{"formula": "Na3TeH", "sg": "Pm-3m, #221", "xc": "r2SCAN", "a [angstrom]": 4.721, "expt.": "a = 4.763 Å (cubic antiperovskite, 300 K, synchrotron powder XRD)"}
{"formula": "CaMg4Ag2", "sg": "P42/mnm", "xc": "r2SCAN", "a [angstrom]": 8.343, "length of lattice vector c [angstrom]": 4.564, "D_calc [g/cm3]": 3.691, "mean NN distance [angstrom]": 2.876, "separation of the closest pair of atoms [angstrom]": 2.810}
{"formula": "Ru4RhAl5", "sg": "P4/m, #83", "xc": "r2SCAN", "a [angstrom]": 6.673, "length of lattice vector c [angstrom]": 2.973, "D_calc [g/cm3]": 8.053, "mean NN distance [angstrom]": 2.577, "separation of the closest pair of atoms [angstrom]": 2.574}
{"formula": "Sc4Pd2CuGa", "sg": "R-3m", "case": "Al substituting for Ga, 1 in 4", "xc": "r2SCAN", "a [angstrom]": 4.665, "length of lattice vector c [angstrom]": 22.87, "doped-site bond distance d_avg, averaged over the 14 nearest neighbours [angstrom]": 3.034, "atomic volume change ΔΩ/Ω_0 [%]": 0.252}
{"formula": "Fr2Te3", "sg": "Cc", "case": "Se substituting for Te (5-fold site), 1 in 18", "xc": "PBEsol", "a [angstrom]": 8.311, "cell parameter along the b axis [angstrom]": 12.52, "length of lattice vector c [angstrom]": 8.427, "doped-site bond distance d_avg, averaged over the 2 nearest neighbours [angstrom]": 2.629, "atomic volume change ΔΩ/Ω_0 [%]": -0.400}
{"formula": "Rb2PdO2", "sg": "Cmc21, #36", "xc": "HSE06", "a [angstrom]": 3.182, "cell parameter along the b axis [angstrom]": 11.44, "length of lattice vector c [angstrom]": 10.13}
{"formula": "Zr2NiCu", "sg": "P21/m, #11", "xc": "r2SCAN", "a [angstrom]": 5.471, "cell parameter along the b axis [angstrom]": 4.172, "length of lattice vector c [angstrom]": 6.510, "D_calc [g/cm3]": 7.434, "mean NN distance [angstrom]": 2.595, "β (conventional cell) [degrees]": 113.7}
{"formula": "CaSc2SiN4", "sg": "Cmcm", "case": "S substituting for N (next to 1 Si), 1 in 16", "xc": "r2SCAN", "a [angstrom]": 3.135, "cell parameter along the b axis [angstrom]": 11.10, "length of lattice vector c [angstrom]": 11.29, "average distance from the dopant site to its nearest neighbor [angstrom]": 2.126, "atomic volume change ΔΩ/Ω_0 [%]": 3.848}
{"formula": "HfNbPtS6", "sg": "P3m1, #156", "xc": "r2SCAN+D3(BJ)", "a [angstrom]": 3.517, "length of lattice vector c [angstrom]": 16.99}
{"formula": "CsYbS2", "sg": "R-3m, #166", "case": "substitutional tellurium on the sulfur site, 1/14 substitution", "xc": "HSE06", "a [angstrom]": 4.045, "length of lattice vector c [angstrom]": 24.24, "doped-site bond distance d_avg, averaged over the 3 nearest neighbours [angstrom]": 3.014, "atomic volume change ΔΩ/Ω_0 [%]": 2.585}
{"formula": "Co3Ge2", "sg": "R-3m, #166", "xc": "PBEsol", "a [angstrom]": 4.938, "length of lattice vector c [angstrom]": 17.62, "D_calc [g/cm3]": 8.624, "mean NN distance [angstrom]": 2.381, "separation of the closest pair of atoms [angstrom]": 2.363}
{"formula": "Mo15Co", "sg": "Pm-3m, #221", "case": "substitutional lead on the molybdenum site (site 4 of 4), 1/30 substitution", "xc": "r2SCAN", "a [angstrom]": 6.299, "doped-site bond distance d_avg, averaged over the 8 nearest neighbours [angstrom]": 2.824, "atomic volume change ΔΩ/Ω_0 [%]": 1.299}
{"formula": "Pd2AuCu3", "sg": "P4/mmm, #123", "xc": "r2SCAN", "a [angstrom]": 3.048, "length of lattice vector c [angstrom]": 8.798}
{"formula": "TiCo2Al2", "sg": "I4/mmm, #139", "case": "substitutional hafnium on the titanium site, 1/5 substitution", "xc": "PBEsol", "a [angstrom]": 2.781, "length of lattice vector c [angstrom]": 17.05, "doped-site bond distance d_avg, averaged over the 12 nearest neighbours [angstrom]": 2.853, "atomic volume change ΔΩ/Ω_0 [%]": 1.493}
{"formula": "MgLa2Pd3As4", "sg": "C222, #21", "xc": "r2SCAN", "a [angstrom]": 6.216, "cell parameter along the b axis [angstrom]": 6.225, "length of lattice vector c [angstrom]": 10.51}
{"formula": "In3GaTe4", "sg": "R-3m", "xc": "r2SCAN", "a [angstrom]": 4.354, "length of lattice vector c [angstrom]": 42.54, "D_calc [g/cm3]": 6.594, "mean NN distance [angstrom]": 3.057, "separation of the closest pair of atoms [angstrom]": 3.041}
{"formula": "Y4FeGa12", "sg": "Im-3m, #229", "xc": "r2SCAN", "a [angstrom]": 8.554, "expt.": "a = 8.565 Å"}
{"formula": "γ-Ba4Ta2O9", "sg": "P63/m, #176", "case": "substitutional bromine on the oxygen site (4-fold site), 1/18 substitution", "xc": "HSE06", "a [angstrom]": 6.091, "length of lattice vector c [angstrom]": 17.11, "average distance from the dopant site to its nearest neighbor [angstrom]": 2.884, "atomic volume change ΔΩ/Ω_0 [%]": 3.638}
{"formula": "FeCoSi", "sg": "P-3m1, #164", "xc": "PBEsol", "a [angstrom]": 3.899, "length of lattice vector c [angstrom]": 4.807, "D_calc [g/cm3]": 7.498, "mean NN distance [angstrom]": 2.367, "avg. distance from Fe to its 8 NNs [angstrom]": 2.410, "avg. distance from Co to its 8 NNs [angstrom]": 2.385}
{"formula": "quadruple perovskite CaCu3Mn4O12", "sg": "Im-3", "case": "Fe substituting for Mn, 25% Fe", "xc": "r2SCAN", "a [angstrom]": 7.250, "doped-site bond distance d_avg, averaged over the 6 nearest neighbours [angstrom]": 1.974, "atomic volume change ΔΩ/Ω_0 [%]": 1.456}
{"formula": "BaCaPt2Ga2", "sg": "P-3m1, #164", "xc": "r2SCAN", "a [angstrom]": 4.395, "length of lattice vector c [angstrom]": 8.425, "D_calc [g/cm3]": 8.332, "mean NN distance [angstrom]": 2.793, "separation of the closest pair of atoms [angstrom]": 2.537}
{"formula": "In6Al2P7Sb", "sg": "R3m, #160", "case": "substitutional tin on the indium site (site 2 of 6), 1/18 substitution", "xc": "r2SCAN", "a [angstrom]": 4.158, "length of lattice vector c [angstrom]": 81.87, "doped-site bond distance d_avg, averaged over the 4 nearest neighbours [angstrom]": 2.570, "atomic volume change ΔΩ/Ω_0 [%]": 0.349}
{"formula": "Co2Ga3", "sg": "P-3m1", "case": "Hg substituting for Ga (11-fold site), 5.56% Hg", "xc": "r2SCAN", "a [angstrom]": 4.003, "length of lattice vector c [angstrom]": 4.896, "doped-site bond distance d_avg, averaged over the 11 nearest neighbours [angstrom]": 2.742, "atomic volume change ΔΩ/Ω_0 [%]": 1.709}
{"formula": "YCuSTe", "sg": "R-3m, #166", "case": "substitutional silver on the copper site, 12.5% Ag doping", "xc": "HSE06", "a [angstrom]": 4.421, "length of lattice vector c [angstrom]": 33.98, "doped-site bond distance d_avg, averaged over the 4 nearest neighbours [angstrom]": 2.806, "atomic volume change ΔΩ/Ω_0 [%]": 1.145}